r2SCAN+rVV10 run on cinnabar-type mercury selenide, temperature: 300 finished: κL along the highest-κ direction at 300 K (r2SCAN, BTE) = 0.83 W m⁻¹ K⁻¹, lattice contribution to the thermal conductivity at 300 K (directional average, single isotope per element, r2SCAN + BTE) = 0.67 W m⁻¹ K⁻¹, Γ_4ph/Γ_total of heat-carrying phonons at 300 K (r2SCAN, BTE) = 27.2 %, κ-weighted median phonon MFP (r2SCAN, BTE, 300 K) = 11.4 nm, BTE-calculated LTC along the a axis at 300 K using r2SCAN = 0.59 W m⁻¹ K⁻¹, κph(300 K) parallel to b from the Peierls–Boltzmann equation at the r²SCAN level = 0.59 W m⁻¹ K⁻¹ [measured: HgSe (F-43m): thermal conductivity 1 W/(m K) (300 K)]
DFT-r2SCAN run on Ga4Sb3P (I-42m, #121) finished: mean atomic volume = 26.4 A^3/atom
r2SCAN+rVV10 run on InAgAc2 (Fm-3m, #225) finished: heat of formation = -0.41 eV atom⁻¹
DFT-r2SCAN run on SnAu2Y (Fm-3m, #225) finished: bulk modulus = 99 GPa
r2SCAN+U run on Th2S3-type titanium(III) oxide finished: elastic shear modulus = 137 GPa, modulus of elasticity = 338 GPa [measured: Ti2O3 (R-3c): shear modulus 94.5 GPa]
DFT-r2SCAN run on Mg3Al2Si3O12 (Ia-3d), (110) surface finished: surface energy per unit area = 1.96 J/m²
DFT-r2SCAN run on Ga2PtIrNbHfLi2 (R3m, #160) finished: elastic shear modulus = 81 GPa, modulus of elasticity = 209 GPa
r2SCAN+rVV10 run on B1 lanthanum monotelluride finished: theoretical density = 6.56 g cm⁻³, energy relative to competing phases = -109 meV/atom, atomization energy per atom = 5.21 eV atom⁻¹, total DOS at the Fermi energy = 0.69 per eV per atom [measured: density 6.68 g/cm³ (cubic, theoretical density)]
HSE06 with spin-orbit coupling where it matters, over all directions run on MgIn2S4 (Fd-3m), carriers: electrons finished: average electron effective mass = 0.40 mₑ
DD-RSH-CAM with spin-orbit coupling run on orthorhombic indium monosulfide finished: calculated electronic band gap = 2.00 eV [measured: band gap 1.9 eV (single crystal, 300 K, optical measurements)]
DFT-r2SCAN run on V4O9 (Pnma) finished: total magnetic moment per atom = 0.15 μB per atom
DFT-r2SCAN run on Cu4SiPS4 (I-4, #82) finished: total magnetic moment per atom = 0.00 μB per atom
r2SCAN+rVV10 run on SnZn2HgCs2Te6 (C2/c, #15) finished: heat of formation = -0.66 eV atom⁻¹
r2SCAN with independent particles and G0W0's gap, at 589 nm run on Ti3Zn2O8 (P-1, #2), gap: G0W0, wavelength: 589, thickness: 500 finished: sub-direct-gap refractive index n(589 nm) = 2.21, optical birefringence at λ = 589 nm (provided ħω is below the direct bandgap) = 0.221
Boltzmann equation in PET-MAD, on a structure that the potential relaxed and DFT didn't run on SnGa3LiP4 (P3m1, #156), temperature: 300 finished: κC/(κP + κC) at 300 K (phonon BTE, ML potential) = 3.62 %, four-phonon scattering fraction for heat-carrying phonons at 300 K (BTE, MLIP) = 20.9 %, mean free path above which phonons carry half of the heat at 300 K (Boltzmann transport, machine-learned potential) = 25.0 nm, a-axis lattice thermal conductivity at 300 K (BTE, machine-learned potential) = 5.77 W m⁻¹ K⁻¹, b-axis lattice thermal conductivity at 300 K (machine-learned interatomic potential, phonon BTE) = 5.77 W m⁻¹ K⁻¹, lattice thermal conductivity along the c axis at 300 K (BTE, MLIP) = 0.78 W m⁻¹ K⁻¹
Boltzmann equation in r2SCAN, with Ca's mass set to 173 run on Zn2CaSrO4 (P2_1/c, #14), temperature: 300, mass of: Ca, mass: 173.0 finished: share of κ_lat due to interband phonon tunnelling at 300 K (r2SCAN, Boltzmann equation, mass substitution on one element) = 23.79 %, Γ_4ph/Γ_total of heat-carrying phonons at 300 K (r2SCAN, BTE, mass of one element changed) = 7.5 %, phonon mean free path at 50% cumulative lattice thermal conductivity at 300 K (BTE, r2SCAN, one element's mass changed) = 17.2 nm, BTE-calculated LTC along the a axis at 300 K using r2SCAN with one element assigned a different mass = 2.48 W m⁻¹ K⁻¹, κl,b (300 K, BTE, r2SCAN, mass substitution on one element) = 1.77 W m⁻¹ K⁻¹, phonon thermal conductivity in the c direction at 300 K from the BTE with r2SCAN force constants and one element assigned a different mass = 2.00 W m⁻¹ K⁻¹
r2SCAN+rVV10 run on HfP2S6 (R3, #146) finished: bulk modulus = 22 GPa
DFT-r2SCAN run on BaSiC (P2) finished: mean atomic volume = 26.3 A^3/atom
DFT-r2SCAN run on GaNiMg2 (P6_3/mmc, #194) finished: mean atomic volume = 16.5 A^3/atom
DFT-r2SCAN run on Al10NiMgTl2F36 (P-1, #2) finished: bulk modulus = 56 GPa
DFT-r2SCAN run on Al2CuSi2As5 (P1, #1) finished: calculated electronic band gap = 1.01 eV
AMSET without the carriers' screening of phonons (r2SCAN's bands fitted to HSE06's, with spin-orbit coupling) run on Bi4Au3La3 (I-43d, #220), temperature: 900, bands: hse06, carriers: holes, doping: 19 finished: AMSET-predicted Seebeck coefficient α at nh = 10¹⁹ cm⁻³ and T = 900 K = -163 μV/K, p-type PF_max (AMSET, 900 K) = 68.0 μW/(cm K²), (S²σ)_max for hole doping along the highest-PF axis (AMSET, T = 900 K) = 68.0 μW/(cm K²), best-to-worst-axis S²σ ratio at 900 K from AMSET, at the hole concentration that maximises the best-axis S²σ = 1.0, dimensionless figure of merit at 900 K, optimized over hole concentration, for an assumed phonon thermal conductivity = 2.10
HSE06, on the structure from r2SCAN, of the electrons alone, at long wavelengths run on ScMn3O6 (Ia-3, #206) finished: refractive index = 2.235, optical birefringence = 0.000
r2SCAN+D4 run on Ga2Ge2SeS (R3m, #160) finished: total magnetic moment per atom = 0.00 μB per atom